Ga₂InO₆Sc (P3̄m1), (0001) in-plane biaxial strain of +2%; PBE; calculated smallest direct gap: 2.292 eV
MgN₄Si₂Zn (Pc), at a pressure of 20 GPa; LDA; hole mass (harmonic mean over directions): 1.091 m_e
Ti2AlC MAX phase (P63/mmc); PBEsol; density of states within about 0.2 eV of the Fermi level: 0.345 states/eV per atom
Cl₈HfZr (P2), (001) in-plane biaxial strain of +3%; PBE+D3(BJ); energy relative to the unstrained cell: 3.759 meV/atom; mean in-plane stress, positive in tension: 0.815 GPa
AlB₇N₈ (Imm2); LDA; formation energy: -1.47 eV/atom
AlAsGaN (Pmm2); revTPSS (remark: doubtful); density of states within about 0.2 eV of the Fermi level: 0.124 states/eV per atom
InPd₂Sr₂ (C2/c); PBEsol; formation energy: -0.65 eV/atom
CdHgZnSe3 (Cm); Stillinger-Weber (force field); shear modulus (Hill average): 25.31 GPa; Young's modulus (Hill average): 66.07 GPa; Poisson's ratio (Hill average): 0.305; longitudinal speed of sound in a polycrystal: 3.717 km/s; transverse speed of sound in a polycrystal: 1.969 km/s; elastic Debye temperature: 220.9 K
La2CoAlO6 (P4/mmm); CHGNet 0.3.0 (machine-learned potential); elastic constant C44: 81.64 GPa; Poisson's ratio (Hill average): 0.291; longitudinal speed of sound in a polycrystal: 5.926 km/s; transverse speed of sound in a polycrystal: 3.219 km/s; elastic Debye temperature: 476.6 K
GeSc₂Te₄, nanosheet; HSE06; calculated smallest direct gap: 1.666 eV
AlBN₂ (P3m1), (0001) in-plane biaxial strain of -1.5%; r2SCAN; energy relative to the unstrained cell: 7.524 meV/atom; mean in-plane stress, positive in tension: -9.272 GPa
Ge₃O₇Zn (C2); rigid-ion Morse (force field) (remark: without LO-TO splitting); highest zone-center phonon: 962 cm-1
Cs2HgF4 (I4/mmm), -1.5% biaxial strain in the (001) plane; LDA; static dielectric constant: 11.4
Nb₂Ti₇ (P6̄m2); PBE; volume: 17.4 Å³/atom
SiO2 (P6222), at 6 GPa; CHGNet 0.3.0+D3(BJ) (machine-learned potential); volume: 13.2 Å³/atom [experimental value: SiO2 (P6222) at ambient pressure: volume 13.23 Å³/atom (diffraction)]
cubic GaSb; PBEsol; volume: 28.5 Å³/atom